| Compound | Space group | Functional | V/N [A^3/atom] | expt. |
|---|---|---|---|---|
| Cu5S4 | I-42m | DFT (r2SCAN) | 16.4 | - |
| PaC | Fm-3m | r2SCAN+rVV10 | 16.3 | - |
| Ba2Cu2ZrS5 | C2/m | hybrid DFT (HSE06) | 22.4 | - |
| bismuth sulfide | Pnma | HSE06+D3 | 23.6 | volume = 25.11 Å³/atom (diffraction) |
| Cr3Ta8O24 | P2/m | r2SCAN+U | 11.6 | - |
| HfSiO4 | I41/amd | r2SCAN0 | 10.6 | volume = 10.73 Å³/atom (diffraction) |
| ordered Sr0.5Ca0.5O2 | P4/mmm | r2SCAN+rVV10 | 12.8 | - |
| Sr2Pd | Pnma | r2SCAN+rVV10 | 32.0 | - |